Simulation summary

Task: estimate the DFT-PBEsol result for monoclinic ZnMg2Si2 (P2/c) (remark: doubtful).
Answer: density of states within about 0.2 eV of the Fermi energy 0.205 states/eV per atom

Task: estimate the DFT (LDA) result for a two-dimensional crystal of MoSe2 (-2% in-plane biaxial strain).
Answer: total energy per atom referenced to zero strain 12.09 meV atom⁻¹ and average in-plane stress (tensile positive) -3.265 N/m

Task: estimate the DFT-r2SCAN result for Ca5Ga2As6 (Pbam) (-2.4% biaxial strain in the (100) plane).
Answer: total energy per atom referenced to zero strain 12.31 meV atom⁻¹ and average in-plane stress (tensile positive) -3.487 GPa

Task: estimate the LAK result for rhombohedral PbGe2Si7 (R3m).
Answer: density of states within about 0.2 eV of the Fermi energy 0.065 states/eV per atom

Task: estimate the r2SCAN+D3(BJ) result for rutile SnO2 (P4_2/mnm) (-1.2% biaxial strain parallel to (110)).
Answer: total energy per atom referenced to zero strain 6.258 meV atom⁻¹ and average in-plane stress (tensile positive) -7.141 GPa

Q: What does DFT-PBE give for rhombohedral Cr4MgS8 (R3m)?
A: The unit-cell edge length a is 6.893 Å, the lattice constant c is 17.35 Å, the crystallographic density Dx is 3.410 g/cm3, the mean NN distance is 2.385 Å, the shortest Mg–neighbor distance in the first coordination shell is 2.518 Å and the first-shell Mg bond distance (max.) is 2.541 Å.

Task: estimate the PET-MAD-S 1.6 (machine-learned potential) result for alpha-quartz SiO2 (P3_221) (-1.2% biaxial strain parallel to (10-10)).
Answer: total energy per atom referenced to zero strain 1.076 meV atom⁻¹ and average in-plane stress (tensile positive) -1.158 GPa

Q: What does r2SCAN+D3(BJ) give for Ga3PSb2 (P3m1) (at 3 GPa)?
A: The volume per atom is 24 A^3/atom.

Task: estimate the DFT (LDA) result for a two-dimensional crystal of GeSe.
Answer: E_vac − E_VBM 4.6 eV

Task: estimate the MACE-MPA-0 (machine-learned potential) result for hcp Cu (P63/mmc).
Answer: elastic stiffness constant C44 38.57 GPa, Voigt-Reuss-Hill Poisson ratio ν_VRH 0.341, speed of sound (longitudinal, polycrystalline) 4.680 km/s, vt (polycrystal) 2.296 km/s and Debye temperature from elastic constants 334.9 K
In experiments on Cu (Fm-3m), the Poisson's ratio is 0.35 (298 K), the longitudinal speed of sound is 5.01 km/s (approximate) and the transverse speed of sound is 2.27 km/s (approximate). In experiments on Cu (phase not stated), the Debye temperature is 315 K (14 to 773 K, calorimetric, heat capacity Debye fit).

Q: What does DFT-PBEsol give for cubic SnPb (Pm-3m)?
A: The volume per atom is 28 A^3/atom.

Q: What does PET-OMAD-S (machine-learned potential) give for Hg2Mg2S3Se (P3m1)?
A: The Hill shear modulus is 14.34 GPa, the Hill-averaged Young's modulus is 39.51 GPa, the elastic stiffness constant C11 is 76.01 GPa, the elastic stiffness constant C12 is 49.81 GPa, the elastic stiffness constant C13 is 38.15 GPa and the elastic stiffness constant C33 is 81.36 GPa.

Task: estimate the DFT-PBE result for hexagonal AlGa2N3 (P6_3mc).
Answer: calculated bandgap 2.3 eV
In the lab, AlGa2N3 (alloy, P63mc) shows a band gap of 4.09 eV (film, photoluminescence peak).

Q: What does r2SCAN+D3(BJ) give for Nb2Mo3 (C2/m) (+2% uniaxial strain along [100], other dimensions held)?
A: The density of states within about 0.2 eV of the Fermi energy is 0.539 states/eV per atom.

Q: What does DFT-PBEsol give for trigonal NaK3S2O8 (P-3m1) (+2.4% (10-10) biaxial strain, out-of-plane dimension fixed) (remark: doubtful)?
A: The direction-averaged hole mass mh (harmonic mean) is 4.789 m₀.

Q: What does DFT-PBEsol give for Au5Sn (R32)?
A: The volume per atom is 18 A^3/atom.
As measured, Au5Sn (R32) has a volume of 17.88 Å³/atom (diffraction).